compound  symmetry  system  method  remark  result  experiment
RuCo3Si4  R3  +1% biaxial strain in the (0001) plane  PBE  -  (0001) out-of-plane strain -0.777 %  -
MgZrO3  P4mm  -  LDA  without LO-TO splitting  highest Γ-point phonon frequency 656 cm^-1  -
RuNiSi2  Pmc2_1  -  PBEsol  -  formation energy -0.6 eV/atom  -
nickeline (NiAs)  P6_3/mmc  -  PET-OMat-S (machine-learned potential)  -  frequency of the lowest Γ-point optical mode (negative values denote imaginary frequencies) 123.6 cm^-1  -
ordered Zr0.5Ti0.5SSe  P3m1  (0001) plane strained biaxially by -3%, remaining dimensions unchanged  PBE+D3(BJ)  -  average nearest-neighbor distance 2.504 Å; shortest Zr–neighbor distance in the first coordination shell 2.505 Å; longest center-to-vertex distance in the Zr coordination polyhedron 2.650 Å  -
CaPd2As2  I4/mmm  -1.5% biaxial strain in the (001) plane  rSCAN  -  atomic volume 19 Å³/atom  -
Ta3Ru8Al  R3m  -  PBEsol  -  atomic volume 15 Å³/atom  -
β-MoB  Cmcm  -  r2SCAN  -  atomic volume 10 Å³/atom  MoB (I41/amd): volume 10.23 Å³/atom (diffraction)
CsTlF2  P4/mmm  -  PBE  -  formation energy -2.1 eV/atom  -
BiCuSeO  P4/nmm  under biaxial strain of -3% in the (110) plane  PBEsol  -  atomic volume 16 Å³/atom  -
TiCrC2  R-3m  -  MACE-MPA-0 (machine-learned potential)  -  formation energy -0.5 eV/atom  -
Tl3ClBr2  P-6m2  -  MACE-MPA-0 (machine-learned potential)  -  formation energy -1.0 eV/atom  -
PdNiGe2  Pmc21  -  r2SCAN  -  average DOS within approximately ±0.2 eV of the Fermi level 0.293 states/eV per atom  -
HfTi2N3  P-3m1  -  PET-MAD-S 1.6 (machine-learned potential)  -  frequency of the lowest Γ-point optical mode (negative values denote imaginary frequencies) 78.58 cm^-1  -
calcite-type GaBO3  -  (10-10) plane strained biaxially by +3%, remaining dimensions unchanged  PBEsol  -  CBM effective mass 0.51 m_e  -
ordered Cd0.5Hg0.5Te  P-4m2  under biaxial strain of +1% in the (100) plane  Stillinger-Weber (force field)  -  frequency of the lowest Γ-point optical mode (negative values denote imaginary frequencies) 63.30 cm^-1  -